Simulation summary

## kochkarite (PbBi₄Te₇)
Boltzmann equation in r2SCAN+rVV10 results
off-diagonal fraction κOD/κL at room temperature (BTE, r2SCAN): 11.97 %
max/min LTC anisotropy at room temperature (DFT-r2SCAN + BTE): 2.93
300 K lattice thermal conductivity (LTC) in the lowest-κ direction from r2SCAN Boltzmann transport calculations: 0.53 W/m-K
average phonon linewidth-to-frequency ratio at room temperature from the Boltzmann transport equation with r2SCAN: 2.32 %
BTE-calculated mean phonon thermal conductivity κph at room temperature using the r²SCAN functional: 1.20 W/m-K
observed: thermal conductivity = 0.52 W/(m K) (along c, 295 K, less the electrons' part, phonon part of the measured thermal conductivity)

## CsPt₂Se₃ [R3̄m]
Boltzmann equation in r2SCAN results
off-diagonal fraction κOD/κL at room temperature (BTE, r2SCAN): 5.22 %
max/min LTC anisotropy at room temperature (DFT-r2SCAN + BTE): 6.87
300 K lattice thermal conductivity (LTC) in the lowest-κ direction from r2SCAN Boltzmann transport calculations: 0.44 W/m-K
mean relative phonon linewidth at room temperature (r2SCAN): 1.0 %
mean phonon thermal conductivity at room temperature calculated with the r2SCAN functional: 2.17 W/m-K

## SiS [Cmc2₁]
Boltzmann equation in r2SCAN+rVV10 results
off-diagonal fraction κOD/κL at room temperature (BTE, r2SCAN): 0.87 %
max/min LTC anisotropy at room temperature (DFT-r2SCAN + BTE): 15.89
300 K lattice thermal conductivity (LTC) in the lowest-κ direction from r2SCAN Boltzmann transport calculations: 1.32 W/m-K
average phonon linewidth-to-frequency ratio at room temperature from the Boltzmann transport equation with r2SCAN: 1.82 %
BTE-calculated mean phonon thermal conductivity κph at room temperature using the r²SCAN functional: 13.15 W/m-K

## AgZn₂BO₄ [I4̄2m]
Boltzmann equation in r2SCAN results
off-diagonal fraction κOD/κL at room temperature (BTE, r2SCAN): 3.19 %
max/min LTC anisotropy at room temperature (DFT-r2SCAN + BTE): 1.36
300 K lattice thermal conductivity (LTC) in the lowest-κ direction from r2SCAN Boltzmann transport calculations: 5.25 W/m-K
average phonon linewidth-to-frequency ratio at room temperature from the Boltzmann transport equation with r2SCAN: 2.00 %
BTE-calculated mean phonon thermal conductivity κph at room temperature using the r²SCAN functional: 6.52 W/m-K
mean phonon thermal conductivity κph at room temperature and 50 nm grain size calculated with the r2SCAN functional: 3.7 W/m-K